Computed values

[DFT-PBEsol] monoclinic Au₂CdS₃SiTe in Cm (remark: doubtful: it relaxed to a cell whose proportions differ from the given one's by over 8%): bulk modulus = 46 GPa
[AM05] monoclinic Al₃Ti₂W in P2/m: density of states within about 0.4 eV of the Fermi level = 0.593 states/eV per atom
[DFT-HSE06] NaAlHf2O6 in R3: calculated band gap = 6.83 eV
[CAM-B3LYP] monoclinic AgCdCsO₂ in C2/m: lowest optical phonon at the zone centre (negative if imaginary) = 20.24 cm⁻¹
[DFT-HSE06] hexagonal Al₄C₄Si, +2.25% uniaxial deformation along [112̄0], cell otherwise fixed: calculated band gap = 1.77 eV; vs lab value: unstrained Al4C4Si (hexagonal wurtzite-type Al4C4Si, P63mc): band gap 2.5 eV (phase modulated spectroscopic ellipsometry)
[DFT-PBEsol] InGe2Te3 in P-3m1, on the lattice of InSn2Te3: mean distance to the nearest neighbour = 3.090 Å, mean distance from the Ge site to its 6 nearest neighbours = 3.075 Å
[DFT (LDA)] LaGa in P21/m: density of states within about 0.4 eV of the Fermi level = 1.024 states/eV per atom
[DFT-PBEsol] rock salt strontium monoxide in Fm3̄m (remark: without LO-TO splitting): top optical phonon = 203 cm-1; vs lab value: highest zone-centre phonon 224.2 cm⁻¹ (TO mode)
[BEEF-vdW] cubic ordered Ta₀.₅Nb₀.₅ in Fd3̄m: energy of formation = 0.00 eV/atom
[DFT-PBEsol] CsZnP in P-6m2: energy of formation = -0.41 eV/atom
[DFT-HSE06] trigonal F₆InSbV in P3, +1% equibiaxial strain in (0001): net moment = 0.33 μB/atom
[HISS] orthorhombic Al₆Ga₃Hf₂Zr in Fmmm: calculated band gap = 0.00 eV